DFT results

- hexagonal vanadium mononitride (space group P63mc, no. 186): PW91 volume 11 Å³ per atom [experiment: VN (Fm-3m): volume 8.77 Å³/atom (diffraction)]